Computed values

Within DFT (PBEsol), a neutral Ca vacancy in Ca2PdAl3 [R-3m] (24-atom cell) is found to have a mean density of states in a window of roughly ±0.4 eV centred on E_F of 0.486 states/eV per atom.
Within DFT (PBEsol), Ti4Cu2AlPt3 [Amm2] is found to have a calculated density of 10.73 g/cc, a mean distance to the closest neighbouring atom of 2.660 Å, a lattice constant a of 3.914 Å, a unit cell dimension b of 3.909 Å, a lattice parameter c of 18.82 Å and a mean separation ⟨d⟩ between aluminum and its 12 closest neighbors of 2.729 Å.
Within DD-RSH-CAM, a substitutional molybdenum impurity at the calcium site (Mo_Ca) in sodalite-type Ca4Al6O13 (1 in 8) is found to have a calculated energy separation between the highest filled and lowest empty states of 3.564 eV, a net spin magnetisation per cell of 2 μ_B and a maximum local spin moment of 1.457 μ_B.
Within r2SCAN meta-GGA, SrPbAl2O6 [Fm-3m, No. 225] is found to have a K_0 of 164 GPa.
Within r2SCAN meta-GGA, neutral antisite thallium on the chromium sublattice (Tl_Cr) in BaTl2Cr2O8 [R-3m, No. 166] (26-atom cell) (remark: doubtful) is found to have a net spin magnetisation per cell of 1 μ_B and a maximum local spin moment of 0.290 μ_B.
The neutral oxygen self-interstitial (O_i) in BaW4O12 [Im-3m, No. 229] (34-atom cell) was studied in r2SCAN meta-GGA, where its mean density of states in a window of roughly ±0.4 eV centred on E_F equals 0.364 states/eV per atom.
Neutral antisite zinc on the indium sublattice (Zn_In) in ZnIn2 [Fm-3m, No. 225] (24-atom cell) was studied in r2SCAN meta-GGA (remark: doubtful), where its mean density of states in a window of roughly ±0.4 eV centred on E_F equals 0.329 states/eV per atom.
The (001) surface of Na3Ca2TaO6 [Fddd] (4.9 Å film) was studied in HSE06 hybrid DFT, where its calculated smallest direct gap equals 3.261 eV.
Within DFT (PBEsol), Y3NiSn5 [P-62m, No. 189] is found to have a ΔE_f of -0.6 eV/atom.
Within DFT (PBEsol), a substitutional hafnium impurity at the niobium site (Hf_Nb) (next to 3 S and 3 Se) in ordered LiNbSe1.5S0.5 [P3m1, No. 156] (1 in 8) is found to have a ΔE_sub of -0.7 eV.
Within DFT (PBEsol), a substitutional nickel impurity at the ruthenium site (Ni_Ru) in filled skutterudite BaRu4Sb12 (1 in 8) is found to have a mean density of states in a window of roughly ±0.4 eV centred on E_F of 0.450 states/eV per atom.
Be2AsN3 [Cmc21, No. 36] was studied in DFT (PBEsol), where its G_H equals 153.3 GPa, its E_VRH equals 365.6 GPa, its VRH Poisson's ratio equals 0.192, its polycrystalline P-wave velocity equals 9.651 km s⁻¹, its v_t (polycrystal) equals 5.957 km s⁻¹ and its Debye temperature from elastic wave velocities equals 953.2 K.
TaNbS4 [Pm] was studied in r²SCAN+D3(BJ), where its calculated density equals 5.732 g/cc, its mean distance to the closest neighbouring atom equals 2.458 Å, its mean separation ⟨d⟩ between tantalum and its 6 closest neighbors equals 2.466 Å and its mean separation ⟨d⟩ between niobium and its 6 closest neighbors equals 2.473 Å.
Within r2SCAN meta-GGA, Fr6Ga8Sn [Cm, No. 8] (middle pair) is found to have a lattice constant a of 9.279 Å, a unit cell dimension b of 16.78 Å, a lattice parameter c of 14.33 Å and a shortest Sn···Sn pair distance d_min of 3.942 Å.
Hf4GaSnN2 [P-6m2, No. 187] was studied in PET-OMAD-S (machine-learned potential), where its lowest ω_opt(Γ) (< 0 if imaginary) equals 51.62 cm-1.
Within vdW-DF-cx, the (10-10) MgAu4CuAl2 surface [R-3m, No. 166] (3.9 Å film) is found to have a work function Φ of 4.1 eV.
In the lab, TaIrGe (cubic half-Heusler (LiAlSi-type), F-43m) shows a band gap of 1.64 eV (ceramic, 300 K, UV-vis diffuse reflectance). Within HSE06 hybrid DFT, TaIrGe [P-43m, No. 215] is found to have a calculated VBM–CBM gap of 0.0 eV.
Within HSE06 hybrid DFT, the (100) TaRhNiCu surface [I-4m2, No. 119] (5.7 Å film) is found to have a mean density of states in a window of roughly ±0.2 eV centred on E_F of 0.647 states/eV per atom.
Within vdW-DF2, neutral antisite carbon on the silicon sublattice (C_Si) (site 1 of 2) in NbTi2Si2C5 [P3m1, No. 156] (30-atom cell) is found to have a mean density of states in a window of roughly ±0.4 eV centred on E_F of 0.295 states/eV per atom.
Within vdW-DF-cx, a substitutional hafnium impurity at the zirconium site (Hf_Zr) in Zr2IrNi3Si4 [P-4m2, No. 115] (1 in 8) (remark: doubtful: it includes the strain energy of another functional's geometry) is found to have a ΔE_sub of 0.4 eV.
the (110) MgNbPt2 surface [P4/mmm, No. 123] (8.1 Å film) was studied in HSE06 hybrid DFT, where its mean density of states in a window of roughly ±0.2 eV centred on E_F equals 0.529 states/eV per atom.
Within r²SCAN+rVV10, a substitutional palladium impurity at the cobalt site (Pd_Co) (next to 6 Co, 1 Mg and 7 Ti) in MgTi3Co4 [R-3m, No. 166] (1 in 16) is found to have a mean density of states in a window of roughly ±0.4 eV centred on E_F of 0.395 states/eV per atom, a degree of spin polarisation around E_F of 65.78 %, a net spin magnetisation per cell of 9.068 μ_B and a maximum local spin moment of 1.279 μ_B.
Neutral antisite zinc on the cadmium sublattice (Zn_Cd) (site 2 of 2) in MgCd2Zn4S7 [Cm, No. 8] (28-atom cell, from the pure elements) was studied in r2SCAN meta-GGA, where its formation energy equals -0.3 eV.
A sheet of HfTeHI [R3m] (1 layer) was studied in HSE06+BSE, where its electron–hole binding energy of the lowest direct excitonic state equals 0.677 eV and its energy of the first bright exciton equals 1.952 eV.